First-principles data

## CuIn2BiSe2 (I-4m2)
HSE results
formation energy per atom: -0.34 eV/atom

## YMn2Zn (R3m)
PBEsol+SOC results
net spin moment: 0.00 μ_B/atom

## Ta2MoNi (P4/mmm)
HSE results
calculated VBM–CBM gap: 0.00 eV

## YMn2Al2C (P4/mmm)
GGA-PBEsol results
volume per atom: 13.8 A^3/atom

## Sc2InYN4 (P2/m)
HSE results
calculated smallest direct gap: 1.863 eV

## AlAsO4 (aluminum arsenate) (I-4)
GGA-PBEsol results
volume per atom: 16.5 A^3/atom
measured: AlAsO4 (P3121): volume 13.68 Å³/atom (diffraction)

## Al4PN3 (Pm-3m)
DFT-LDA results
reciprocal of the direction-averaged inverse hole effective mass: 0.435 m0
Hill shear modulus: 167.8 GPa
Young's modulus (Voigt–Reuss–Hill average): 390.6 GPa
Γ-point frequency of the computational cell's topmost phonon branch: 707.8 1/cm
polycrystalline Poisson's ratio ν (Hill average): 0.164
aggregate compressional wave velocity VP: 10.60 km s⁻¹

## Hf2TiSe5S (Cm)
rVV10 results
formation energy per atom: -1.26 eV/atom

## PdCuZn2 (P4/mmm)
PET-OMAD-S (machine-learned potential) results
remark: doubtful: it relaxed to a cell whose proportions differ from the given one's by over 8%
formation energy per atom: -0.32 eV/atom

## Ca2Pt3Zn (R-3m)
GGA-PBEsol results
in-plane ρλ product: 24.01 10⁻¹⁶ Ω m²
ρλ figure of merit for c-axis transport: 15.61 10⁻¹⁶ Ω m²
polycrystalline Poisson's ratio ν (Hill average): 0.310
aggregate compressional wave velocity VP: 4.225 km s⁻¹
polycrystalline transverse sound velocity: 2.217 km s⁻¹
Debye temperature from elastic wave velocities: 281.7 K

## YLaPdCu (F-43m)
SevenNet-0 (machine-learned potential) results
bulk modulus: 68 GPa

## Ti3Ge (Pm-3n)
GGA-PBEsol results
formation energy per atom: -0.48 eV/atom

## ordered HfTe0.5Se0.5S4 (P-1)
r2SCAN+D3(BJ)+SOC results
formation energy per atom: -0.85 eV/atom

## BeSnPAs (I212121)
GGA-PBEsol results
calculated VBM–CBM gap: 0.58 eV

## Hf2ZrTi3N6 (C2/m), 6 GPa
HSEsol+SOC results
calculated VBM–CBM gap: 0.00 eV

## CdHfN2 (R-3m), at the lattice parameters of ZnHfN2
r²SCAN results
mean nearest-neighbor separation: 1.982 Å
average distance from the Cd site to its 2 nearest neighbors: 1.929 Å

## MgTiRu2 (P4/mmm)
GGA-PBEsol results
remark: without LO-TO splitting
highest phonon wavenumber at q = 0 (without LO–TO splitting): 327 1/cm

## TiSi3C4 (Amm2), under biaxial strain of -1% in the (001) plane
PET-OMat-S (machine-learned potential) results
E(ε) − E(0): 2.288 meV/atom
average in-plane stress (tensile positive): -3.300 GPa

## Al2Pd3Zn (P4/mmm)
HSE results
calculated VBM–CBM gap: 0.00 eV

## Hf3TiCN3 (P4/mmm)
GGA-PBEsol results
volume per atom: 11.1 A^3/atom

## BaSrCdBr6 (Imm2)
r2SCAN+SOC results
formation energy per atom: -2.00 eV/atom

## FeCo2Pt (P4/mmm)
HISS results
remark: doubtful: it relaxed to a cell whose proportions differ from the given one's by over 8%
near-Fermi-level density of states (DOS, window half-width ≈ 0.2 eV): 0.290 states/eV per atom
spin polarization P close to the Fermi level: -49.18 %
C11: 56.51 GPa
C12: 379.3 GPa
C13: 107.8 GPa
C33: 243.3 GPa

## Ba3CaFe2S9 (P3m1)
rMS-RPBEl results
remark: not the ground state
net spin moment: 0.00 μ_B/atom

## Au3Ag (Pmm2)
HSE results
near-Fermi-level density of states (DOS, window half-width ≈ 0.2 eV): 0.206 states/eV per atom
mean Fermi speed: 13.55 10⁵ m/s

## KTlSeS (Ima2), uniaxial strain ε = +0.75% along [010]
HSE results
calculated VBM–CBM gap: 2.12 eV

## thortveitite (scandium disilicate), ε_biax = +3% in the (100) plane, all other strains zero
PET-OMat-S (machine-learned potential) results
E(ε) − E(0): 21.89 meV/atom
average in-plane stress (tensile positive): 9.405 GPa

## TiCo5 (Cmmm)
PET-OMat-S (machine-learned potential) results
bulk modulus: 170 GPa

## ordered Mg0.75Zn0.25O (R-3m), uniaxial strain ε = -1.5% along [0001]
DFT-LDA results
calculated VBM–CBM gap: 3.45 eV

## LaAsTe (P4/nmm)
MACE-MPA-0 (machine-learned potential) results
remark: without LO-TO splitting
highest phonon wavenumber at q = 0 (without LO–TO splitting): 144 1/cm

## CaInAlTe4 (P4/nbm)
r²SCAN results
volume per atom: 33.9 A^3/atom

## GaBNAs (P-6m2)
MS-PBEl results
remark: doubtful: the gap is so narrow that the bands may be inverted
average electron effective mass: 0.09 m0

## C (Fd-3m), -1.5% uniaxial strain along [110]
GGA-PBEsol results
E(ε) − E(0): 5.611 meV/atom
uniaxial stress σ (positive in tension): -18.31 GPa